Crystal & Space group & Case & Functional & Remark & Result & measured \\
\hline
CsNaS & P4/nmm & - & PBE+D3(BJ) & - & average ε$_{∞}$ 3.915; static refractive index n(0) averaged over directions 1.979; Δn (n$_{e}$ − n$_{o}$) 0.001 & - \\
PtSSe & - & nanosheet & DFT (PBE) & doubtful & E$_{vac}$ − E$_{CBM}$ 4.81 eV & - \\
AgAuPdSn & Pmn2$_{1}$ & - & rSCAN & - & theoretical electronic band gap 0.00 eV & - \\
ZnCdS$_{2}$ & P4/mmm & m/n superlattice, m = 1, n = 1 & DFT (PBE) & - & volume 18.9 Å3/atom & - \\
Bi2S3 & - & sheet, two layers, turned 180°, S over Bi & SCAN & - & theoretical minimum vertical band gap 1.067 eV & - \\
ordered In0.25Ga0.25Al0.5As0.25P0.5Sb0.25 & No. 6 & 2 + 2 superlattice & PET-MAD-S 1.6 (machine-learned potential) & - & ΔE$_{f}$ -0.41 eV/atom & - \\
In$_{2}$AlGaN$_{4}$ & Cm & m/n superlattice, m = 1, n = 1 & PBE+D3 & - & volume 13.5 Å3/atom & - \\
A-type Sc$_{2}$O$_{3}$ & - & - & DFT (PBEsol) & - & volume 10.9 Å3/atom & Sc2O3 (Ia-3): volume = 11.80 Å³/atom (diffraction) \\
Ga2AlAs2Sb & Imm2 & - & DFT-LDA & doubtful: the gap is so narrow that the bands may be crossed or inverted & theoretical electronic band gap 0.13 eV & - \\
FeWSi$_{2}$ & Amm2 & - & MACE-MPA-0 (machine-learned potential) & - & B$_{0}$ 176 GPa & - \\
NbSeTe & - & nanosheet, 2L, θ = 180°, Se atop Te & PBE+D3(BJ) & - & a-axis lattice constant 3.527 angstrom; average nearest-neighbor distance 2.657 angstrom; geometric thickness (center to center of the outermost atoms) 10.57 angstrom; centre-to-centre interlayer spacing 7.051 angstrom & - \\
Ta$_{2}$W$_{2}$Se$_{7}$S & Pm & m/n superlattice, m = 2, n = 2 & PBE+D3(BJ) & - & theoretical electronic band gap 0.00 eV & - \\
Ca$_{2}$PbSn$_{5}$ & Pmmm & - & DFT (PBEsol) & - & N(E) within ~0.4 eV of E$_{F}$ 0.426 states/eV per atom & - \\
4H-Ag & - & - & DFT (PBEsol) & - & volume 16.7 Å3/atom & volume = 18.04 Å³/atom (diffraction) \\
Ta$_{2}$HfNbV$_{2}$C$_{4}$ & Pc & m/n superlattice, m = 2, n = 2 & DFT (PBE) & - & theoretical electronic band gap 0.00 eV & - \\
FeRuSiP & Pm & m/n superlattice, m = 2, n = 2 & SevenNet-l3i5 (machine-learned potential) & - & ΔE$_{f}$ -0.60 eV/atom & - \\
Ba$_{2}$AsPBr$_{2}$ & Pc & m/n superlattice, m = 4, n = 4 & DFT-LDA & doubtful: the gap is so narrow that the bands may be crossed or inverted & theoretical electronic band gap 0.08 eV & - \\
LaScLu$_{2}$O$_{6}$ & P3m1 & m/n superlattice, m = 2, n = 2 & DFT (PBE) & - & ρ$_{calc}$ 7.866 g/cc; average nearest-neighbor distance 2.252 angstrom; a-axis lattice constant 3.635 angstrom; lattice constant c 23.24 angstrom; average distance from La to its 7 nearest neighbors 2.469 angstrom; average distance from Sc to its 7 nearest neighbors 2.293 angstrom & - \\
Sb$_{2}$Se$_{2}$Te & - & nanosheet, bilayer, 0° twist, Se atop Se & hybrid DFT (HSE06) & - & E$_{vac}$ − E$_{CBM}$ 4.58 eV & - \\
Al$_{3}$Ga$_{3}$P$_{2}$As$_{2}$Sb$_{2}$ & Pm & m/n superlattice, m = 1, n = 1 & PET-OMAD-S (machine-learned potential) & - & volume 23.8 Å3/atom & - \\
TaAlAg$_{2}$ & Pccm & m/n superlattice, m = 2, n = 2 & DFT (PBEsol) & - & ΔE$_{f}$ 0.07 eV/atom & - \\
Nb2CN & R-3m & - & DFT (r2SCAN) & - & volume 11.0 Å3/atom & - \\
α-Hf & - & - & WC & - & theoretical electronic band gap 0.00 eV & band gap = 0 eV (a metal, no gap) \\
Sb$_{2}$Te$_{3}$ & - & nanosheet, bilayer, one layer rotated by 180°, Te directly above Te & hybrid DFT (HSE06) & - & theoretical minimum vertical band gap 0.965 eV & - \\
Cs$_{2}$MgCdBr$_{6}$ & P$\bar{3}$m1 & m/n superlattice, m = 1, n = 1 & PET-MAD-S 1.6+D3(BJ) (machine-learned potential) & - & ΔE$_{f}$ -1.89 eV/atom & - \\
NiWNb$_{2}$Mo$_{4}$ & P4/mmm & m/n superlattice, m = 1, n = 1 & DFT (r2SCAN) & - & N(E) within ~0.4 eV of E$_{F}$ 0.931 states/eV per atom & - \\
ZrWC & P3m1 & - & DFT (PBEsol) & - & ΔE$_{f}$ -0.39 eV/atom & - \\
Al$_{2}$SbAs & P$\bar{4}$m2 & m/n superlattice, m = 1, n = 1 & DFT (PBEsol) & - & hole effective mass (harmonic mean over directions) 0.174 m₀; G$_{VRH}$ 32.96 GPa; polycrystalline Young's modulus (Hill) 83.15 GPa; ν (Hill average) 0.262; theoretical Vickers hardness (H$_{v}$, empirical model) 4.977 GPa; aggregate compressional wave velocity V$_{P}$ 5.115 km/s & - \\
Y$_{2}$PtAuZn$_{2}$ & P4mm & m/n superlattice, m = 1, n = 1 & DFT (PBEsol) & - & ΔE$_{f}$ -0.65 eV/atom & - \\
Hf2SnSiO8 & P-1 & 1 + 1 superlattice & DFT (r2SCAN) & doubtful: it includes the strain energy of another functional's geometry & ΔE$_{f}$ -3.03 eV/atom & - \\
InGaSbBi & P3m1 & m/n superlattice, m = 3, n = 3 & DFT (PBEsol) & - & ΔE$_{f}$ 0.01 eV/atom & - \\
cubic LaTiO$_{3}$ & Pm$\bar{3}$m & - & DFT (PBE) & - & N(E) within ~0.4 eV of E$_{F}$ 0.459 states/eV per atom & - \\